First-principles data

Crystal	Space group	System	lab value	Functional	Remark	top zone-centre optical mode [cm^-1]
InCu₂	#15	ε_biax = +1.2% in the (010) plane	-	hybrid DFT (HSE06)	without LO-TO splitting	194
Au₂Nb	#191	P = 12 GPa	-	PET-OMAD-S (machine-learned potential)	without LO-TO splitting	199
CaTe (calcium telluride)	#216	-	-	DFT (r2SCAN)	without LO-TO splitting	178
SrBa₃N₄Cl₂	#1	-	-	DFT (r2SCAN)	without LO-TO splitting	1286
monoclinic lanthanum niobate	-	-	highest zone-centre phonon 803.4 cm⁻¹ (monoclinic fergusonite, powder, 300 K, Raman spectroscopy)	DFT (PBEsol)	without LO-TO splitting	784
Sr₂GeTe₂F₂	#115	-	-	hybrid DFT (HSE06)	without LO-TO splitting	266
GaVO₄ (gallium vanadate)	#82	P = 6 GPa	-	DFT (PBEsol)	without LO-TO splitting	882
ErRbK₂I₆	#146	-	-	DFT (PBEsol)	without LO-TO splitting	128
Al₃Ti₄	#191	-	-	DFT (PBEsol)	without LO-TO splitting	500
SrGeP2	I-42d	-	-	DFT (PBEsol)	without LO-TO splitting	389
SnNi₂Zr₂	#65	ε_biax = +1.5% in the (010) plane	-	DFT (r2SCAN)	without LO-TO splitting	243
CaLi₂Na₂P₂	#166	-	-	r2SCAN+D3(BJ)-ATM	without LO-TO splitting	420
S (sulfur)	#67	P = 4 GPa	S (orthorhombic (rhombic), Fddd) at ambient pressure: highest zone-centre phonon 477 cm⁻¹ (100 K, Raman-active Ag internal mode, Raman scattering)	DFT (LDA)	without LO-TO splitting	735
LaFBr₂	#194	-0.75% [112̄0] uniaxial strain	-	PET-MAD-S 1.6+D3(BJ) (machine-learned potential)	without LO-TO splitting	308
PdGaSn	F-43m	on the lattice of PdAlSn	-	hybrid DFT (HSE06)	without LO-TO splitting	174
Ga₂Te₅ (digallium pentatelluride)	#87	[001]–[110] shear strain: +3.6%	-	DFT (r2SCAN)	without LO-TO splitting	233
Mg₂SrH₆	#123	P = 12 GPa	-	MACE-MPA-0 (machine-learned potential)	without LO-TO splitting	2219
CdMgRb₂As₂	#115	-	-	DFT (PBEsol)	without LO-TO splitting	254
AlAsO4	P3121	-0.75% biaxial strain in the (0001) plane	-	DFT (r2SCAN)	without LO-TO splitting	1028
In₄P₂AsSb	#111	-	-	DFT (r2SCAN)	without LO-TO splitting	294
IO2F	Cc	+2% biaxial strain in the (010) plane	-	HSE06+D3(BJ)	doubtful: it relaxed to a cell whose proportions differ from the given one's by over 8%; without LO-TO splitting	923
Sc2C	Fd-3m	-	-	DFT (r2SCAN)	without LO-TO splitting	616
Zn₄PbSSe₄	#160	in the unit cell of CdZn₄SSe₄	-	MACE-MPA-0 (machine-learned potential)	without LO-TO splitting	317
ZnSiPSb	Cc	+0.75% biaxial strain in the (001) plane	-	DFT (PBEsol)	without LO-TO splitting	454